Experimentally, AgGaTe2 (I-42d) has a volume of 29.51 Å³/atom (diffraction). We ran HSE on AgGaTe2 (space group I-42d) and found that its cell volume per atom is 30.8 Å³/atom.
When LiAgAlGaS4 (space group I-4, tetragonal) is calculated with r²SCAN, the cell volume per atom is 20.7 Å³/atom.
When Sc2NbB6 (space group P6/mmm, hexagonal) is calculated with GGA-PBEsol, the cell volume per atom is 9.4 Å³/atom.
When CaIrInSn (space group Cmc21) (at 2 GPa) is calculated with PET-MAD-S 1.6 (machine-learned potential), the cell volume per atom is 21.8 Å³/atom.
We ran r²SCAN on La2Pd4Pt2Al (space group C2/m) (+3.6% uniaxial strain along [001]) and found that its cell volume per atom is 19.3 Å³/atom.
When TiNiCu4Al2 (space group Pmmm) (-2% biaxial strain in the (010) plane) is calculated with SevenNet-0 (machine-learned potential) (remark: doubtful: it relaxed to a cell whose proportions differ from the given one's by over 8%), the cell volume per atom is 12.6 Å³/atom.
When Ca2TaO3 (space group Immm, orthorhombic) (at 16 GPa) is calculated with GGA-PBEsol, the cell volume per atom is 11.1 Å³/atom.
We ran r²SCAN on Hf2Ti2Al3 (space group P6/mmm) (+1.5% uniaxial strain along [1-100]) and found that its cell volume per atom is 17.7 Å³/atom.
When Si2CN4 (space group Aea2, orthorhombic) is calculated with GFN1-xTB (tight binding), the cell volume per atom is 14.3 Å³/atom.
We ran r²SCAN+rVV10 on Pd2Ni (space group P-3m1, trigonal) and found that its cell volume per atom is 13.6 Å³/atom.
We ran GGA-PBEsol on Sr4In3AuN4 (space group I4mm, tetragonal) (+1.5% biaxial strain in the (001) plane) and found that its cell volume per atom is 20.0 Å³/atom.
We ran GGA-PBEsol on PbHg6Te7 (space group R3m, rhombohedral) and found that its cell volume per atom is 36.2 Å³/atom.
When Cu (Fm-3m) is measured, the volume is 11.50 Å³/atom (diffraction). When hcp Cu (space group P6_3/mmc, hexagonal) is calculated with GFN1-xTB (tight binding), the cell volume per atom is 14.0 Å³/atom.
When Ba2NbMoO6 (space group Fm-3m) is calculated with GGA-PBEsol (remark: not the ground state), the cell volume per atom is 13.2 Å³/atom.
We ran GGA-PBEsol on Pd2Co13 (space group P-1, triclinic) and found that its cell volume per atom is 11.1 Å³/atom.
When ZrWGe (space group I4/mmm) is calculated with MACE-MPA-0 (machine-learned potential), the cell volume per atom is 17.9 Å³/atom.
We ran r²SCAN on FeNi9Cu2 (space group P4/mmm, tetragonal) (-2.4% uniaxial strain along [001]) and found that its cell volume per atom is 10.7 Å³/atom.
When PbSn2HgSe4 (space group Cmmm, orthorhombic) is calculated with PET-MAD-S 1.6 (machine-learned potential), the cell volume per atom is 26.9 Å³/atom.
Experiment gives TaSn2 (Fddd) a volume of 22.04 Å³/atom (diffraction). We ran OFR2 on TaSn2 (space group Fddd, orthorhombic) and found that its cell volume per atom is 22.0 Å³/atom.
Experimentally, GaNbO4 (C2) has a volume of 12.59 Å³/atom (diffraction). When GaNbO4 (space group C2/m, monoclinic) is calculated with GGA-PBEsol, the cell volume per atom is 12.5 Å³/atom.
We ran GGA-PBEsol on LaAu (space group Pm-3m, cubic) and found that its cell volume per atom is 25.6 Å³/atom.
When YZnSn (space group P6_3/mmc, hexagonal) is calculated with r²SCAN, the cell volume per atom is 23.2 Å³/atom.
When Ca2Ir4ZnGa3 (space group P-4m2) is calculated with TM (remark: doubtful: the cell isn't fully relaxed), the cell volume per atom is 17.8 Å³/atom.
We ran GGA-PBEsol on Ti3GaC (space group Pm-3m, cubic) and found that its cell volume per atom is 14.0 Å³/atom.